Calculated properties

Task: estimate the DFT-LDA result for Ag$_3$Cu$_3$In$_2$ in Pm, #6.
Answer: volume 15.3 Å³/atom

Q: What does DFT (PBE) give for cubic BaSnO3 in Pm-3m (at 4 GPa)?
A: The volume is 14.2 Å³/atom.
As measured, BaSnO3 (Pm-3m) at ambient pressure has a volume of 13.87 Å³/atom (diffraction).

Task: estimate the DFT-LDA result for Pb$_2$TiTaO$_6$ in P4/mmm, #123.
Answer: volume 12.4 Å³/atom

Q: What does PET-OMat-S (machine-learned potential) give for Ga5PAs4 in R3m?
A: The volume is 23.2 Å³/atom.

Q: What does DFT (PBE) give for Ba$_3$In$_2$O$_6$ in I4/mmm, #139 (-2.4% isotropic strain within the (100) plane)?
A: The volume is 17.5 Å³/atom.
Experiment gives unstrained Ba3In2O6 (I4/mmm) a volume of 17.33 Å³/atom (diffraction).

Task: estimate the DFT (PBE) result for NaBaIn2GaP4 in P-42m.
Answer: volume 28.6 Å³/atom

Task: estimate the PET-OMat-S (machine-learned potential) result for NbSiC$_2$ in P3m1, #156.
Answer: volume 12.5 Å³/atom

Q: What does MACE-MPA-0+D3(BJ) (machine-learned potential) give for Hg$_3$S$_2$Se in C2, #5?
A: The volume is 24.8 Å³/atom.

Task: estimate the DFT (PBE) result for CoCu in P-6m2.
Answer: volume 11.5 Å³/atom

Q: What does DFT (PBE) give for ordered K$_{0.5}$Li$_{0.5}$TaO$_3$ in Pmm2, #25?
A: The volume is 12.7 Å³/atom.

Task: estimate the DFT (PBEsol) result for SrTiN$_2$ in P4/nmm, #129 (at 15 GPa).
Answer: volume 13.0 Å³/atom

Q: What does SevenNet-0 (machine-learned potential) give for CuSeO$_4$ (copper selenate) in Cmcm, #63?
A: The volume is 12.7 Å³/atom.